Calculated properties

Compound, Symmetry, System, Method, Remark, Result, lab value
Al₃Ga₃P₄As₂, Pmm2, -, DFT-PBEsol, -, E_form -0.44 eV/atom, -
LiAsF6, R-3, +1.6% biaxial strain in the (0001) plane, GW (G0W0@PBE), -, computed band gap 10.67 eV, -
RbPbFeF5, Imma, -, DFT-r2SCAN, -, net magnetic moment μ 0.57 Bohr magnetons per atom, -
HfFeLiO₄, I4̄m2, -, SevenNet-0 (machine-learned potential), -, mean atomic volume 11.7 A^3/atom, -
L10-ordered FePd, -, -, PET-OMat-S (machine-learned potential), -, mean atomic volume 13.0 A^3/atom, -
NbZr2O6, P-3m1, -, DFT-PBE, without LO-TO splitting, highest Γ-point phonon frequency 552 cm-1, -
NbCo6Ge4Si2, P-6m2, -, DFT-PBEsol, -, E_form -0.43 eV/atom, -
Ge₂N₂O, Cmc2₁, +2% biaxial strain parallel to (100), PET-MAD-S 1.6 (machine-learned potential), -, strain energy per atom 6.339 meV per atom; ⟨σ_∥⟩ (tension positive) 3.773 GPa, -
γ′-Fe₄C, Pm3̄m, spin-unpolarized, DFT (LDA), doubtful: it includes the strain energy of another functional's geometry, energy relative to the ferromagnetically initialized state 88.92 meV per Fe atom, -
Al₂Ga₂AsSb₃, R3m, -, DFT-r2SCAN, without LO-TO splitting, highest Γ-point phonon frequency 336 cm-1, -
Co₈RhRu, P3m1, [112̄0] axis strained uniaxially by -2%, MACE-MPA-0 (machine-learned potential), -, strain energy per atom 4.554 meV per atom; stress along the uniaxial loading direction (positive for tension) -6.394 GPa, -
CdMg₃F₈, Cmmm, [100] axis strained uniaxially by +1.5%, PBE0@PBE, -, computed band gap 7.83 eV, -
cubic BZO, -, [111] axis strained uniaxially by +1.6%, DFT-r2SCAN, -, computed band gap 3.76 eV, "unstrained BaZrO3 (Pm-3m): band gap = 5.02 eV (powder, diffuse reflectance)"
MoNbN₂, P6̄m2, under 5 GPa pressure, DFT-PBE, -, density of states within about 0.2 eV of the Fermi energy 0.449 states/eV per atom; average v_F 4.858 10⁵ m/s, -
TaNbN2, P-6m2, +1% biaxial strain in the (11-20) plane, DFT-PBE, without LO-TO splitting, highest Γ-point phonon frequency 621 cm-1, -
MoAlN₂, P3̄m1, -, revPBE, -, "elastic modulus C13 122.4 GPa; elastic modulus C33 693.9 GPa; elastic modulus C44 177.5 GPa; isotropic Poisson ratio (VRH) 0.213; polycrystalline P-wave velocity 9.024 km/s; speed of sound (shear waves, polycrystal) 5.451 km/s", -
CoPdGeSi, P4mm, -, DFT (LDA), -, mean atomic volume 12.9 A^3/atom, -
Mo₂GeSn, P3m1, -, SevenNet-l3i5 (machine-learned potential), without LO-TO splitting, highest Γ-point phonon frequency 264 cm-1, -
tetragonal perovskite barium titanium oxide, -, -, DFT-HSE06, -, "computed direct gap E_g,dir 3.610 eV", "smallest direct gap = 3.05 eV (298 K, optical absorption)"
PtCo₂Fe₃, P3̄m1, in the unit cell of Fe₃Co₂Ni, DFT (LDA), -, net magnetic moment μ 1.23 Bohr magnetons per atom, -
violarite (Ni₂FeS₄), -, -, DFT (LDA), -, mean atomic volume 13.7 A^3/atom, volume = 15.14 Å³/atom (diffraction)
V₂Hf₃S₂Se₈, P3m1, [11̄00] axis strained uniaxially by +0.8%, PBE+D3(BJ), "doubtful: the run may have ended in a false, metastable or unconverged electronic or spin state", density of states within about 0.4 eV of the Fermi energy 0.473 states/eV per atom; spin polarization ratio near the Fermi energy 23.82 %; highest spin magnetic moment among all atomic sites 1.224 μB; strain energy per atom 13.20 meV per atom; stress along the uniaxial loading direction (positive for tension) 1.270 GPa, -
ZrW2Mo, P2/m, +4.5% shear strain between [001] and [010], PW91, -, density of states within about 0.2 eV of the Fermi energy 0.783 states/eV per atom; average v_F 4.948 10⁵ m/s; strain energy per atom 7.984 meV per atom; shear stress 3.294 GPa, -
AlGaCu₂O₄, P3̄m1, -, GW (G0W0@PBE), -, "computed direct gap E_g,dir 3.288 eV", -
AlIn₃P₂As₂, Pmm2, -3% biaxial strain parallel to (001), HSE06@PBE, -, "computed direct gap E_g,dir 1.055 eV", -
PtHfS₄, P2/m, -, GW (G0W0@PBEsol), -, computed band gap 1.51 eV, -
Ni₂FeMn, Cmmm, +1.2% biaxial strain parallel to (100), MEAM (force field), -, strain energy per atom 3.157 meV per atom; ⟨σ_∥⟩ (tension positive) 3.588 GPa, -
lithium arsenide (Li₃As), P6/mmm, -, DFT-PBEsol, -, CBM effective mass 0.38 m_0, -
scandium tantalate (ScTaO₄), I4̄m2, [100] axis strained uniaxially by +1.5%, AM05, -, computed band gap 2.56 eV, -
ZrHfCd₂O₆, P4/mmm, -, optB88-vdW, doubtful, density of states within about 0.2 eV of the Fermi energy 0.085 states/eV per atom, -
AgCuCoIn, F-43m, at 10 GPa, DFT-PBEsol, -, density of states within about 0.2 eV of the Fermi energy 0.597 states/eV per atom; average v_F 4.776 10⁵ m/s; spin polarization ratio near the Fermi energy -11.52 %; highest spin magnetic moment among all atomic sites 0.460 μB, -
arsenic(III) selenide (As₂Se₃), -, "isolated sheet, +2.4% in-plane uniaxial strain perpendicular to the shortest lattice vector", PBE0@PBE, -, computed band gap 1.80 eV, -